compound  symmetry  case  theory  remark  result  measured
MgCu3B  Amm2  -  rev-vdW-DF2  -  density of states within about 0.2 eV of the Fermi energy 0.362 states/eV per atom  -
GeSi5  P2/m  -  PET-OMAD-S (machine-learned potential)  -  modulus of rigidity (Hill average) 48.69 GPa; isotropic Young's modulus in the Voigt–Reuss–Hill (VRH) scheme 122.4 GPa; VRH Poisson's ratio 0.257; Vickers hardness predicted by an empirical model 7.353 GPa; longitudinal sound velocity v_l (polycrystalline) 7.182 km/s; polycrystalline shear wave velocity 4.106 km/s  -
Te3 Ti2  R3̄m  -  rVV10  -  lowest optical-branch frequency at the BZ center (negative for an imaginary mode) 51.88 1/cm  -
TiPdCoGa  F-43m  -  PBEsol  doubtful: the cell is unstable against strain in DFT  C11 170.5 GPa; C12 189.7 GPa; C44 81.84 GPa  -
C1 Hf4 Mg2 N1  P3̄m1  -  r²SCAN  -  formation enthalpy -0.75 eV atom⁻¹  -
Hf2 Ni1 Ta1  P4/mmm  -  PBEsol  -  directionally averaged resistivity–mean free path product 9.873 10⁻¹⁶ Ω m²; basal-plane resistivity scaling figure of merit (ρ_0λ) 8.055 10⁻¹⁶ Ω m²; ρλ figure of merit for c-axis transport 18.00 10⁻¹⁶ Ω m²; VRH Poisson's ratio 0.365; longitudinal sound velocity v_l (polycrystalline) 3.958 km/s; polycrystalline shear wave velocity 1.827 km/s  -
Ge1 Ir1 Ti1  F4̄3m  -  r²SCAN  -  computed energy gap 0.00 eV  Ge1 Ir1 Ti1 (Pnma): band gap 0 eV (a metal, no gap)
epsilon-Fe₃N  -  -  PBEsol  without LO-TO splitting  highest-frequency Γ mode without LO–TO splitting 603 1/cm  -
Ca2MgS3  P-3m1  -  r²SCAN  -  m_e* 0.45 mₑ  -
CdSe  Fm-3m  at 1 GPa  LDA  -  density of states within about 0.2 eV of the Fermi energy 0.313 states/eV per atom; average Fermi velocity 4.631 10⁵ m/s  -
Ag1 Ca1 O4 P1  I4̄  -  r²SCAN  -  lowest optical-branch frequency at the BZ center (negative for an imaginary mode) 68.89 1/cm; average high-frequency dielectric constant 2.644; polarization-averaged long-wavelength refractive index 1.626; birefringence Δn (n_e − n_o) -0.015  -
La1 N1 Pt1  P4₂/mmc  -  PBEsol  -  C33 159.5 GPa; C44 36.83 GPa; Drude plasma energy ħω_p averaged over directions 2.133 eV; in-plane Drude plasma frequency 2.231 eV; intraband plasma frequency ω_p (E ∥ c) 1.922 eV; directionally averaged resistivity–mean free path product 33.63 10⁻¹⁶ Ω m²  -
Cd1 Te4 V2  C2/m  -  r²SCAN  -  total magnetic moment per atom 0.57 μB per atom  -
ordered Ni₂Sn₀.₅Si₀.₅O₄  F4̄3m  at 8 GPa  PBEsol  -  cell volume per atom 9.7 Å³ per atom  -
Ag2 Mg1 Pb1 S4  P4̄2m  -  PBEsol  without LO-TO splitting  highest-frequency Γ mode without LO–TO splitting 334 1/cm  -
Ba2Al  I4/mmm  -  LDA  doubtful: it relaxed to a cell whose proportions differ from the given one's by over 8%; without LO-TO splitting  highest-frequency Γ mode without LO–TO splitting 179 1/cm  -